Calculated properties

Ba2Au in Fm-3m was studied in r2SCAN, where its lattice constant a equals 7.930 Å, its density equals 6.281 g/cm³ and its mean distance to the nearest neighbour equals 3.434 Å.

W2Si3C5 in P3m1 was studied in OFR2, where its volume equals 11.4 Å³/atom.

Within AM05, Hg2SnPbAs4 in I-42m (in the Hg2SnGeAs4 lattice) is found to have a density of states within about 0.2 eV of the Fermi level of 0.138 states/eV per atom.

Within PBEsol, HfPdGa2 in P4/mmm (remark: without LO-TO splitting) is found to have a top optical phonon of 217 cm-1.

Cu2NiIn in P4/mmm was studied in r2SCAN, where its volume equals 13.3 Å³/atom.

MgZrIrAl in F-43m (in the MgZrIrIn lattice) was studied in CAM-B3LYP, where its calculated smallest direct gap equals 4.171 eV.

Experimentally, unstrained ScVO4 (I41/amd) has an optical gap of 3.49 eV (77 K, lowest band of the luminescence excitation spectrum). Within HSE06, scheelite-type scandium vanadate (biaxial ε∥ = +0.75%, (001) plane) is found to have a calculated band gap of 4.09 eV.

Within r2SCAN, SrHfF6 in Fm-3m (started as Fm-3m) is found to have a lowest optical phonon at the zone centre (negative if imaginary) of 20.78 cm⁻¹, a mean electronic relative permittivity of 1.820, a long-wavelength refractive index (mean over directions) of 1.349 and a birefringence (extraordinary less ordinary index) of 0.000.

V3CuN in Pm-3m (in the Co3CuN lattice) was studied in PET-OMat-S (machine-learned potential), where its lowest optical phonon at the zone centre (negative if imaginary) equals 189.6 cm⁻¹.

Experimentally, InGa3N4 (alloy, P63mc) has a band gap of 2.55 eV (film, 105 nm, 295 K, optical transmission). Within GW (G₀W₀@r2SCAN), InGa3N4 in R3m is found to have a calculated band gap of 1.65 eV.

Within SevenNet-0 (machine-learned potential), CuScAl4O8 in R3m is found to have a volume of 10.1 Å³/atom.

Within PBEsol, InAl3PSb3 in R3m is found to have a shear modulus (Hill average) of 29.30 GPa, a Young's modulus (Hill average) of 74.84 GPa, an elastic constant C11 of 100.6 GPa, an elastic constant C12 of 36.23 GPa and an elastic constant C13 of 30.75 GPa.

CaLaBiTe in R3m was studied in LDA, where its lowest optical phonon at the zone centre (negative if imaginary) equals 88.43 cm⁻¹.

In experiments on PdF3 (R-3c), a = 5.009, c = 14.118 Å (PdF3 type). palladium trifluoride in R-3c was studied in r2SCAN (remark: doubtful), where its lattice constant a equals 5.091 Å.

Within r2SCAN, La2ScAg3 in P4/mmm is found to have an energy of formation of -0.25 eV/atom.

Ba2Lu2O5 in P4/mmm was studied in PBEsol, where its volume equals 16.8 Å³/atom.

MgZnO2 in P-4m2 (biaxial ε∥ = -2%, (001) plane) was studied in r2SCAN, where its strain normal to the (001) plane equals 2.803 %.

Within HSE06, CuInTe2 in I-42d (-1.5% biaxial strain in the (110) plane) (remark: without LO-TO splitting) is found to have a top optical phonon of 176 cm-1.

Al3GaP2As2 in Amm2 (-1.6% uniaxial strain along [100]) was studied in HISS, where its calculated smallest direct gap equals 2.364 eV.

La2AgAuIn2Ga4 in C2 (+1.6% biaxial strain in the (001) plane, other dimensions held) was studied in r2SCAN, where its calculated band gap equals 0.00 eV.

Measurements on Mn2CoAl (F-43m) find a net moment of 0.482 μB/atom (on a polycrystal). Mn2CoAl in F-43m (biaxial ε∥ = +1.5%, (110) plane) was studied in r2SCAN (remark: doubtful: the run may have ended in a false, metastable or unconverged electronic or spin state), where its net moment equals 2.00 μB/atom.

Within PBEsol, PbGeSi2O8 in Immm is found to have an energy of formation of -1.88 eV/atom.

Within PBEsol, PbGe5 in P63mc is found to have an elastic constant C33 of 110.0 GPa, an elastic constant C44 of 25.45 GPa, a Poisson's ratio (Hill average) of 0.281, a longitudinal speed of sound in a polycrystal of 3.892 km/s, a transverse speed of sound in a polycrystal of 2.147 km/s and an elastic Debye temperature of 241.9 K.

Within HSE06, BaSrZn2In2 in P-3m1 is found to have a calculated band gap of 0.00 eV.